- tetragonal SnY₂La₄SiC₂ [I4/mmm]: HISS volume 26 Å³/atom
- orthorhombic Co₂MoW [Cmmm]: GGA-PBEsol volume 13 Å³/atom
- orthorhombic AuCuPd₈ [Cmmm]: PET-OMAD-S (machine-learned potential) volume 14 Å³/atom
- rhombohedral LiLaSTe [R-3m]: r2SCAN+SOC volume 28 Å³/atom
- tetragonal HgF [I4/mmm], at p = 4 GPa: rVV10 volume 18 Å³/atom [experimental value: HgF (I4/mmm) at ambient pressure: volume = 18.25 Å³/atom (diffraction)]
- Rb3AgI2 [Immm]: r²SCAN volume 50 Å³/atom
- monoclinic Al₂Ag₂TeSe₃ [C2]: GGA-PBEsol volume 25 Å³/atom
- orthorhombic Al₂SrTeSe₃ [Aem2]: r²SCAN volume 29 Å³/atom
- Nb3Cu [Cmmm]: GGA-PBEsol volume 16 Å³/atom
- tetragonal Zn₂Ni₃W [P4/mmm]: GGA-PBEsol volume 12 Å³/atom
- hexagonal GeCu [P6₃/mmc]: r²SCAN volume 15 Å³/atom
- rhombohedral Zn₃MgS₄ [R3m]: HSE06 volume 21 Å³/atom
- trigonal PtZrTiS₆ [P3m1]: r2SCAN+D3(BJ) volume 20 Å³/atom
- rhombohedral Hg₂CdS₂Se [R3m]: HSE06 volume 27 Å³/atom
- trigonal Al₈CuAgW₂ [P312]: LDA volume 15 Å³/atom
- ilmenite TiNiO₃, uniaxially strained by -1.5% along [0001]: rigid-ion Morse (force field) (remark: not the ground state) volume 10 Å³/atom [experimental value: unstrained TiNiO3 (R-3): volume = 10.08 Å³/atom (diffraction)]
- rock-salt SnSe [Fm-3m]: BEEF-vdW volume 29 Å³/atom [experimental value: volume = 27.27 Å³/atom (diffraction)]
- Pb2Sn2Se2TeS [Cm]: vdW-DF2 volume 34 Å³/atom
- Sr2Cu2ZnO2S2 [I4/mmm]: r²SCAN volume 16 Å³/atom
- orthorhombic GaYLaGe [Amm2]: GGA-PBEsol volume 25 Å³/atom
- orthorhombic CuV₅ [Cmmm]: SG4 volume 13 Å³/atom
- Co2FeAl [Fm-3m], -2% biaxial strain in the (001) plane: HISS volume 11 Å³/atom
- hexagonal TiSe [P6₃/mmc], uniaxially strained by -1% along [0001]: HSE06 volume 17 Å³/atom [experimental value: unstrained TiSe (P63/mmc): volume = 17.06 Å³/atom (diffraction)]
- monoclinic Bi₂Ga₂In₃ [C2/m]: OFR2 (remark: doubtful: it relaxed to a cell whose proportions differ from the given one's by over 8%) volume 27 Å³/atom